First-principles data

According to r²SCAN+rVV10, the (110) TiO2-II surface (t_film = 3.5 Å) has a calculated direct band gap of 3.723 eV. When bulk TiO2 (anatase, I41/amd) is measured, the smallest direct gap is 3.5 eV.
According to r²SCAN, the (100) InAl4As3Sb2 surface in C2, no. 5 (t_film = 9.4 Å) (remark: doubtful: this method may have relaxed the cell to another structure than the given one) has a calculated direct band gap of 0.553 eV.
At the LDA (VWN) level, a sheet of MgBrAt in C2/m (2 layers) shows a calculated direct band gap of 2.614 eV.
According to HSE, the gallium aluminum nitride GaAl4N5 in I4/m, no. 87 has a calculated direct band gap of 5.328 eV.
At the HSE level, the (11-20) surface of Ga3AlAs3Sb in R3m (4.1 Å film) shows a calculated direct band gap of 2.299 eV.
According to HISS, the (001) LaSeO3F surface in P21/m, no. 11 (t_film = 13.4 Å) has a calculated direct band gap of 6.270 eV.
At the r²SCAN+rVV10 level, a two-dimensional structure of Ge2AlTaO6 in R3, no. 146 (layer number N = 1) shows a calculated direct band gap of 3.619 eV.
According to AM05, the (001) face of indium iodide InI2 in Pnna, no. 52 (t_film = 11.0 Å) has a calculated direct band gap of 2.220 eV.
According to r²SCAN, the (001) surface of K2CdGeSe4 in I-42m (13.6 Å film) has a calculated direct band gap of 0.216 eV.
At the r²SCAN level, Mg2STe in I-42d shows a calculated direct band gap of 3.120 eV.
According to HSE, SrScCuSeTe2 in Cmcm, no. 63 has a calculated direct band gap of 1.504 eV.
According to r²SCAN, the (100) CaAg2SiSe4 surface in I222, no. 23 (t_film = 7.0 Å) (remark: doubtful: the cells may differ in a second way, such as a distortion that only some of them made, so their differences needn't come from the stated change) has a calculated direct band gap of 1.536 eV.
According to HSE, a two-dimensional structure of calcium thallium bromide CaTlBr3 in P21/m, no. 11 (number of layers: 2) has a calculated direct band gap of 4.714 eV.
According to HISS, the (100) face of indium aluminum antimonide In2Al3Sb5 in I-4m2, no. 119 (t_film = 4.5 Å) has a calculated direct band gap of 2.003 eV.
At the vdW-DF-cx level, the (110) surface of Rb5Cl4I in I4/mmm (10.1 Å film) shows a calculated direct band gap of 3.948 eV.
According to optB88-vdW, Nb3SBr7 in P3m1, no. 156 has a calculated direct band gap of 0.762 eV.
At the MS0 level, the (110) face of francium palladium telluride Fr2Pd3Te4 in Fmmm, no. 69 (t_film = 11.9 Å) (remark: doubtful: the gap is so narrow that the bands may be crossed or inverted) shows a calculated direct band gap of 0.132 eV.
According to HSE, the (11-20) face of cesium copper antimonide Cs5CuSb2 in R-3m, no. 166 (t_film = 9.5 Å) has a calculated direct band gap of 0.610 eV.
According to HISS, the (11-20) surface of Sr2AsCl in R-3m (11.1 Å film) has a calculated direct band gap of 1.498 eV.
At the HSEsol+SOC level, barite-type TlO4Cl shows a calculated direct band gap of 6.030 eV.
According to GGA-PBEsol, the (11-20) CaGeSeO6 surface in P312, no. 149 (t_film = 4.9 Å) has a calculated direct band gap of 2.494 eV.
At the HSE level, the (010) face of magnesium indium bromide MgInBr3 in Pnma, no. 62 (t_film = 5.9 Å) shows a calculated direct band gap of 4.179 eV.
At the HISS level, the (100) face of strontium technetium oxide SrTcO3 in C2/m, no. 12 (t_film = 12.2 Å) shows a calculated direct band gap of 2.165 eV.
At the HSE level, the (001) AgBO2 surface in C2/c, no. 15 (t_film = 9.5 Å) shows a calculated direct band gap of 3.563 eV.
At the HSE level, the (110) face of gallium aluminum antimonide GaAlSb2 in I-42d, no. 122 (t_film = 8.7 Å) shows a calculated direct band gap of 1.734 eV.
According to HSE12s, the (100) surface of CsIO3 in Pmn21 (13.1 Å film) has a calculated direct band gap of 4.887 eV. As measured, bulk CsIO3 (R3m) has a band gap of 4.2 eV (powder).
According to HISS+SOC, the (001) CoGeTe surface in Pbca, no. 61 (t_film = 11.0 Å) has a calculated direct band gap of 1.229 eV. As measured, bulk CoGeTe (orthorhombic, Pbca) has a band gap of 0.6 eV (approximate).
According to HSE, the (110) RbCdGeAs2 surface in P-1, no. 2 (t_film = 12.5 Å) has a calculated direct band gap of 1.522 eV.
At the HSEsol+SOC level, the (001) face of calcium magnesium germanide CaMgGe in Pnma, no. 62 (t_film = 16.6 Å) shows a calculated direct band gap of 0.359 eV.
According to r²SCAN+SOC, the (100) face of silver thallium iodide AgTlI2 in I4/mcm, no. 140 (t_film = 4.1 Å) has a calculated direct band gap of 2.079 eV.
According to HSE, the (100) Mg2SnSiAs4 surface in I-4, no. 82 (t_film = 12.0 Å) has a calculated direct band gap of 1.462 eV.
At the GGA-PBEsol level, a film, in (001) orientation, of calcium titanium fluoride CaTiF6 (~8 Å thick, outermost F replaced by H) shows a calculated direct band gap of 2.493 eV.